Sb3AlB2P6 [P31m, trigonal]
functional: DFT-PBE
atomic volume: 20.3 Å³ per atom

TiGeSi [F222], -1.5% uniaxial strain along [001]
functional: PET-OMat-S (machine-learned potential)
atomic volume: 15.1 Å³ per atom

CoNi6Al [P4/mmm, tetragonal]
functional: DFT-PBEsol
atomic volume: 10.7 Å³ per atom

Hf2ZrTiO8 [P-42m, tetragonal]
functional: MACE-MPA-0 (machine-learned potential)
atomic volume: 11.0 Å³ per atom

Sn2Si3Ge5 [I-4m2, tetragonal]
functional: DFT-PBEsol
atomic volume: 23.9 Å³ per atom

AlSb [F-43m]
functional: PET-MAD-S 1.6 (machine-learned potential)
atomic volume: 29.6 Å³ per atom
lab value: volume 28.86 Å³/atom (diffraction)

TiO2-II [Pbcn, orthorhombic]
functional: GFN1-xTB (tight binding)
atomic volume: 9.2 Å³ per atom
lab value: TiO2 (P42/mnm): volume 10.41 Å³/atom (diffraction)

AlTaO4 [Pbcn, orthorhombic]
functional: MACE-MPA-0 (machine-learned potential)
atomic volume: 10.3 Å³ per atom
lab value: volume 10.06 Å³/atom (diffraction)

Li7VO6 [R3, rhombohedral]
functional: DFT-PBEsol
atomic volume: 8.5 Å³ per atom

InGa4ScN6 [Cm, monoclinic]
functional: PET-OMAD-S (machine-learned potential)
atomic volume: 12.5 Å³ per atom

Pb3Ti2SnO9 [Pm, monoclinic], -2% biaxial strain parallel to (001)
functional: DFT-PBEsol
atomic volume: 12.6 Å³ per atom

TlHgCl3 [Pm-3m, cubic]
functional: DFT-PBE
atomic volume: 30.3 Å³ per atom

Bi2Sb2S3Te3 [Cm, monoclinic], -1% biaxial strain parallel to (010)
functional: MACE-MPA-0+D3(BJ) (machine-learned potential)
atomic volume: 28.5 Å³ per atom

CrFeCuIn [P4mm]
functional: SevenNet-l3i5 (machine-learned potential)
remark: not the ground state
atomic volume: 14.5 Å³ per atom

Hf3VN4 [Pm-3m, cubic]
functional: MACE-MPA-0 (machine-learned potential)
atomic volume: 11.1 Å³ per atom

RbLaAu4O8 [I-4, tetragonal], -2.4% biaxial strain parallel to (001)
functional: DFT-PBEsol
atomic volume: 13.9 Å³ per atom

CdSiO3 [Imm2, orthorhombic]
functional: SevenNet-0 (machine-learned potential)
atomic volume: 10.1 Å³ per atom
lab value: CdSiO3 (P21/c): volume 12.62 Å³/atom (293 K, diffraction)

HfSnSi2O8 [Pm], +3% biaxial strain in the (001) plane
functional: DFT-PBEsol
atomic volume: 10.3 Å³ per atom

ZrTiVSi3 [Amm2, orthorhombic]
functional: AM05
atomic volume: 15.1 Å³ per atom

CsCl-type CsBr [Pm-3m]
functional: DFT-PBE
atomic volume: 42.4 Å³ per atom

Al2AsSb [R3m, rhombohedral]
functional: DFT-PBE
atomic volume: 26.8 Å³ per atom

Be3MgO4 [Pm, monoclinic]
functional: DFT (LDA)
atomic volume: 7.9 Å³ per atom

cubic WO3
functional: DFT-PBE
atomic volume: 14.1 Å³ per atom
lab value: WO3 (P21/c): volume 13.24 Å³/atom (diffraction)

Cd5HgS3Se3 [Cm, monoclinic], +3% biaxial strain parallel to (001)
functional: MACE-MPA-0 (machine-learned potential)
atomic volume: 29.0 Å³ per atom

TiNbAlC [P-3m1, trigonal], uniaxial strain ∥ [1-100]: -1.2%
functional: DFT-PBE
atomic volume: 14.3 Å³ per atom

Ga2PAs [P3m1]
functional: PBEsol+D3
atomic volume: 21.4 Å³ per atom

LaPd5 [P6/mmm], +3% biaxial strain in the (0001) plane
functional: WC
atomic volume: 18.7 Å³ per atom
lab value: unstrained LaPd5 (P6/mmm): volume 17.97 Å³/atom (diffraction)

AlVO4 [I-4m2], +1% biaxial strain in the (100) plane
functional: PW91
atomic volume: 10.6 Å³ per atom

Ni4SnSi [P-6m2, hexagonal]
functional: SevenNet-l3i5 (machine-learned potential)
atomic volume: 12.4 Å³ per atom

GaVS4 [Cmmm, orthorhombic], under 10 GPa
functional: DFT (LDA)
atomic volume: 16.6 Å³ per atom

TlAgI2 [P4/mmm, tetragonal]
functional: MACE-MPA-0 (machine-learned potential)
atomic volume: 33.2 Å³ per atom
lab value: TlAgI2 (I4/mcm): volume 33.30 Å³/atom (diffraction)

FeMg3S8 [R-3, rhombohedral], -1.5% biaxial strain parallel to (11-20)
functional: DFT-PBEsol
atomic volume: 16.5 Å³ per atom